DFT results

1. ordered ZrSnS₃.₅Se₀.₅ (space group P3m1), P = 0.5 GPa: r2SCAN+D3(BJ) hole mass (harmonic mean over directions) 0.338 m_e
2. Si₃Sb₄ (space group P6₃/m): GGA-PBE density 4.131 g/cm³, mean distance to the nearest neighbour 2.646 Å, lattice constant a 11.03 Å, lattice constant c 4.363 Å, mean distance from the Sb site to its 3 nearest neighbours 2.662 Å
3. Sr2NiWO6 (space group I4/m): GGA-PBE (remark: not the ground state) theoretical band gap 1.05 eV; vs measured: band gap = 3.17 eV (powder, diffuse reflectance)
4. cinnabar-type HgTe, +1.5% equibiaxial strain in (0001): GGA-PBEsol lattice constant a 4.579 Å, lattice constant c 10.02 Å, density 8.985 g/cm³, mean distance to the nearest neighbour 2.734 Å, shortest distance from Te to its first shell of neighbours 2.734 Å, longest distance from Te to its first shell of neighbours 2.734 Å; vs measured: unstrained HgTe (cubic, F-43m): density = 8120 kg/m³, or 8.12 g/cm³
5. half-Heusler BiNiMg: r2SCAN meta-GGA theoretical band gap 0.00 eV
6. BeCdSSe (space group Pmm2): PET-MAD-S 1.6 (machine-learned potential) lowest optical phonon at the zone centre (negative if imaginary) 86.31 cm⁻¹
7. ordered Mg₀.₅Cd₀.₅S (space group P3m1): GGA-PBE density 3.395 g/cm³, mean distance to the nearest neighbour 2.494 Å, lattice constant a 4.123 Å, lattice constant c 6.674 Å, mean distance from the S site to its 4 nearest neighbours 2.518 Å
8. spinel CdIn2O4 (space group Fd-3m): PET-MAD-S 1.6 (machine-learned potential) shear modulus (Hill average) 43.44 GPa, Young's modulus (Hill average) 118.5 GPa, elastic constant C11 179.5 GPa, elastic constant C12 127.2 GPa, elastic constant C44 61.04 GPa, Poisson's ratio (Hill average) 0.363
9. MoW₂TaS₈ (space group P-6m2): PBE+D3(BJ) lattice constant a 3.190 Å, lattice constant c 24.09 Å, density 7.049 g/cm³, mean distance to the nearest neighbour 2.420 Å
10. HgZn₅S₆ (space group P3m1): PET-OMat-S (machine-learned potential) lowest optical phonon at the zone centre (negative if imaginary) 30.00 cm⁻¹
11. AlMn₃Co₄ (space group Im-3m): GGA-PBEsol lowest optical phonon at the zone centre (negative if imaginary) 169.2 cm⁻¹
12. Ni₃PdSi₄ (space group Pm), +2% equibiaxial strain in (100): PET-OMat-S (machine-learned potential) volume 13.1 Å³ per atom
13. SrPbTi2O6 (space group Amm2), -3% biaxial strain in the (001) plane: GGA-PBEsol lattice constant a 3.776 Å, lattice constant b 7.544 Å, lattice constant c 8.964 Å, density 6.328 g/cm³, mean distance to the nearest neighbour 1.975 Å, shortest distance from Pb to its first shell of neighbours 2.390 Å
14. HfMgO₃ (space group R-3): MACE-MPA-0 (machine-learned potential) shear modulus (Hill average) 73.59 GPa, Young's modulus (Hill average) 188.5 GPa, elastic constant C11 276.0 GPa, elastic constant C12 114.4 GPa, elastic constant C13 76.84 GPa, elastic constant C33 218.5 GPa
15. α-quartz GeO₂, +1% equibiaxial strain in (0001): GGA-PBEsol strain normal to the (0001) plane -0.461 %
16. NbWS2Se2, sheet: DFT-LDA density of states within about 0.2 eV of the Fermi level 0.536 states/eV per atom
17. ordered Sn₀.₂₅Ge₀.₇₅O₂ (space group Immm), [010] axis strained uniaxially by +0.8%: HSE06@PBE theoretical band gap 2.95 eV
18. Cd2AsBr (space group P3m1): optB88-vdW formation energy -0.43 eV per atom
19. M'-TaYO₄, [010] axis strained uniaxially by +2%: GGA-PBEsol (remark: doubtful: the k-points may have missed a band edge, or a crossing of bands) electron effective mass 1.87 electron masses
20. In₄AuPt (space group R-3m), +2.25% equibiaxial strain in (0001): r2SCAN meta-GGA density of states within about 0.2 eV of the Fermi level 0.340 states/eV per atom
21. NiFe₄ (space group Fmmm), -1% equibiaxial strain in (001): MACE-MPA-0 (machine-learned potential) energy relative to the unstrained cell 2.525 meV/atom, mean in-plane stress, positive in tension -3.480 GPa
22. HfWSe5 (space group Pmn21), at 2.5 GPa: RPBE density of states within about 0.4 eV of the Fermi level 0.446 states/eV per atom
23. rock-salt BaS (space group Fm-3m): GW (G0W0@PBE) theoretical band gap 3.53 eV; vs measured: band gap = 3.81 eV (NaCl type, single crystal, 2 K, indirect, X conduction band to Γ valence band)
24. TaW7 (space group P2/m), -2.25% uniaxial strain along [001], other dimensions held: GGA-PBEsol density of states within about 0.2 eV of the Fermi level 0.398 states/eV per atom, energy relative to the unstrained cell 15.17 meV/atom, uniaxial stress, positive in tension -12.56 GPa